Calculated properties

Crystal  Symmetry  Case  experimental value  Theory  Remark  Volume [Å³/atom]
ZrS2  P63mc  -1% biaxial strain in the (0001) plane  -  rev-vdW-DF2  -  22.3
YAgS$_{2}$  C2/m  -  -  LAK  -  24.7
Ba$_{2}$La$_{2}$ZnW$_{2}$O$_{12}$  R$\bar{3}$  -  -  HSE  -  13.6
Ta5Al  C2/m  -  -  GGA-PBEsol  -  17.4
ordered CrS$_{1.5}$Se$_{0.5}$  P3m1  -0.5% biaxial strain in the (0001) plane  -  r2SCAN+rVV10  -  16.9
Sr$_{2}$PtCoSi$_{2}$  P$\bar{4}$m2  -  -  LDA  -  21.9
HfZrO4  I41/a  -0.5% biaxial strain in the (001) plane  -  GGA-PBEsol  -  10.9
GaB$_{5}$P$_{6}$  P3m1  -  -  GFN1-xTB (tight binding)  -  13.6
Cd$_{3}$Al$_{2}$Se$_{6}$  R3  -  -  r²SCAN  -  27.7
Co$_{2}$B  P6$_{3}$/mmc  -  Co2B (I4/mcm): volume 8.85 Å³/atom (diffraction)  LDA  doubtful  8.4
TaCu6Al5  Cmmm  +1.6% biaxial strain in the (001) plane  -  r²SCAN  -  13.4
HfTaW$_{6}$S$_{12}$Se$_{4}$  Imm2  at 1 GPa  -  rVV10  -  19.4
Zn$_{3}$CrO$_{6}$  R3  -  -  GGA-PBEsol  -  10.7
Al$_{2}$Cu$_{3}$  R$\bar{3}$m  -  -  PET-OMat-S (machine-learned potential)  -  13.4
Zr$_{2}$Pd$_{2}$Sn  P4/mbm  -  -  r²SCAN  -  19.3
Mn$_{6}$SSe$_{4}$Te  P3m1  -  -  MACE-MPA-0 (machine-learned potential)  -  27.1
Ti$_{2}$BiAs  R$\bar{3}$m  -  -  SCAN+rVV10  -  19.7
LuCu$_{6}$S$_{8}$  Fm$\bar{3}$m  -  -  SevenNet-l3i5 (machine-learned potential)  -  22.7
U2Nb  I4/mmm  -  -  MACE-MPA-0 (machine-learned potential)  -  19.5
hcp Ar  P63/mmc  -  -  PET-MAD-S 1.6+D3(BJ) (machine-learned potential)  -  37.0
In$_{2}$Ga$_{2}$N$_{3}$As  P3m1  +0.8% uniaxial strain along [0001]  -  GGA-PBEsol  -  16.0
C$_{4}$H$_{10}$N$_{2}$O$_{2}$  Pnma  +0.8% biaxial strain in the (100) plane  unstrained C4H10N2O2 (Pnma): volume 10.03 Å³/atom (293 K, diffraction)  r2SCAN+D4  -  9.4
Hf$_{4}$MnRh$_{3}$  P4/mmm  -  -  GGA-PBEsol  -  16.4
Rh  Fm$\bar{3}$m  -  volume 13.75 Å³/atom (diffraction)  CHGNet 0.3.0 (machine-learned potential)  -  14.2